Task: estimate the WC result for cubic CrN (remark: not the ground state).
Answer: density of states within about 0.2 eV of the Fermi level 1.172 states/eV per atom, mean Fermi velocity 2.473 10⁵ m/s, spin polarisation near the Fermi level 56.94 % and largest spin moment on one atom 1.775 μB
Experimentally, CrN (Fm-3m) has an ordered moment of 2.4 μB (for Cr, in the orthorhombic phase below the Néel point, by neutron diffraction).

Q: What does DFT (PBE) give for Mg4VN4 (P-43m)?
A: The density of states within about 0.2 eV of the Fermi level is 0.321 states/eV per atom, the spin polarisation near the Fermi level is 99.91 % and the largest spin moment on one atom is 0.818 μB.

Task: estimate the SCAN result for GaBN2 (P3m1).
Answer: formation energy -0.49 eV per atom

Task: estimate the DFT (PBEsol) result for MgZrBi2 (R-3m) (uniaxial [0001] strain of +1%).
Answer: density of states within about 0.2 eV of the Fermi level 0.461 states/eV per atom, mean Fermi velocity 4.819 10⁵ m/s, energy relative to the unstrained cell 0.495 meV/atom and uniaxial stress, positive in tension 0.408 GPa

Task: estimate the DFT-LDA result for YPSe2Te2 (P-6m2).
Answer: computed band gap 0.00 eV

Q: What does DFT (PBEsol) give for rock-salt CsCl (Fm-3m) (at 1.5 GPa)?
A: The static dielectric constant is 5.2.
Measurements on CsCl (Pm-3m) at ambient pressure find a static permittivity of 7.2 (table mostly at 300 K).

Q: What does GW (G₀W₀@PBE) give for wurtzite MgO (P63mc)?
A: The computed band gap is 5.67 eV.
When MgO (Fm-3m) is measured, the band gap is 7.7 eV (direct, optical).

Q: What does DFT-LDA give for In2GaP2Sb (P3m1)?
A: The bulk modulus is 65 GPa.

Q: What does rev-vdW-DF2 give for an isolated sheet of Ge2SeTe?
A: The ionization energy is 4.47 eV.

Q: What does hybrid DFT (HSE06) give for an isolated sheet of In2SeS?
A: The computed smallest direct gap is 2.753 eV.

Q: What does DFT (PBEsol) give for LiVBr4 (I41md)?
A: The formation energy is -1.17 eV per atom.

Task: estimate the Tersoff (force field) result for GeSi4 (R3m) (biaxially strained by +1.5% in the (0001) plane).
Answer: energy relative to the unstrained cell 5.881 meV/atom and mean in-plane stress, positive in tension 3.002 GPa